Calculated properties

TaMoGe2Si2 in C2/m, (100)-oriented surface, t_film = 8.1 Å / PBE / work function 4.10 eV
CdHg2Zn2Te5 in Imm2 / r2SCAN / formation enthalpy -0.41 eV atom⁻¹
MoW2N3 in R32, neutral interstitial boron atom, 24-atom supercell, referenced to the pure elements / revTPSS (remark: doubtful: it includes the strain energy of another functional's geometry) / formation energy E_f 3.58 eV
ScGaO3 in R3c / WC (remark: doubtful: it includes the strain energy of another functional's geometry) / ΔE_mix vs. R-3c Sc2O3 and R-3c Ga2O3 29.37 meV atom⁻¹
Ba3Si4 in P42/mnm, neutral Si vacancy (8-fold site), 28-atom cell / PBEsol / calculated E_LUMO − E_HOMO 0.000 eV
TaWMo2N4 in P3m1 / PBE / average DOS within approximately ±0.4 eV of the Fermi level 0.351 states/eV per atom
ZrSe2, sheet / PBEsol / ionization potential 6.32 eV
ScGeBiTe4 in R3m, 2D sheet, number of layers: 1 / LDA / cleavage energy E_cl 0.35 J/m^2
GeSi2N4 in Cc / PBE (remark: doubtful: it includes the strain energy of another functional's geometry) / formation enthalpy -0.57 eV atom⁻¹
ordered In0.25Ga0.25Al0.5N in Pm, neutral aluminum antisite on the indium site, 32-atom supercell, referenced to the pure elements / PBEsol / formation energy E_f -3.14 eV
ordered Hf0.5Zr0.5H2 in C2/m, neutral interstitial nitrogen atom, 24-atom supercell, referenced to the pure elements / PBE / formation energy E_f 0.14 eV
ordered InP0.5Sb0.5 in P3m1 / PBE (remark: doubtful) / Voigt–Reuss–Hill shear modulus 22.44 GPa / E_Hill 57.61 GPa / elastic modulus C11 75.26 GPa / elastic modulus C12 32.34 GPa / elastic modulus C13 22.74 GPa / elastic modulus C33 93.40 GPa
MgO in F-43m / PBEsol+U / highest Gamma-point phonon wavenumber of the calculated cell 520.5 cm⁻¹
Ge2SiC in P-4m2, phosphorus-on-germanium substitution, 1-in-16 replacement / LDA (remark: doubtful: it includes the strain energy of another functional's geometry) / energy of substitution 0.22 eV
C15 RbBi2 / r2SCAN / unit-cell parameter a 9.645 Å [experiment: a = 9.609 Å (C15)]
WNbSi4 in C2/m / PBE / average DOS within approximately ±0.4 eV of the Fermi level 0.269 states/eV per atom
rock-salt ScN in Fm-3m / PBE / volume 11.5 Å³/atom [experiment: volume 10.94 Å³/atom (diffraction)]
Al3P2As in I-4m2 / PBE / volume 21.8 Å³/atom
Hf5C2N3 in I4/mmm / PBEsol / unit-cell parameter a 3.212 Å / cell parameter along the c axis 22.72 Å / ρ 13.58 g/cm³ / mean nearest-neighbor separation 2.260 Å / shortest nearest-neighbor distance 2.248 Å
germanium dioxide (GeO2) in P6_3/mmc / WC / volume 21.6 Å³/atom [experiment: GeO2 (P42/mnm): volume 9.20 Å³/atom (diffraction)]
ordered Na2Mo0.5W0.5O4 in F-43m / PBEsol+U / average high-frequency dielectric constant 2.897 / zero-frequency electronic refractive index (directional average) 1.702 / signed birefringence (n_ε − n_ω) 0.000
ordered Ga0.5Al0.5Sb in R3m, neutral aluminum antisite on the antimony site (next to 3 Al and 1 Ga), 28-atom host supercell / PBE / mean outward relaxation of the nearest neighbours around the defect -0.113 Å / maximum atomic displacement in the host lattice 0.181 Å
Li3Ga2 in R-3m, (0001)-oriented surface, t_film = 4.6 Å / PBE / average DOS within approximately ±0.2 eV of the Fermi level 0.520 states/eV per atom
HfMoO5 in Cm, (010)-oriented surface, t_film = 7.7 Å / PBEsol / ionization potential 7.06 eV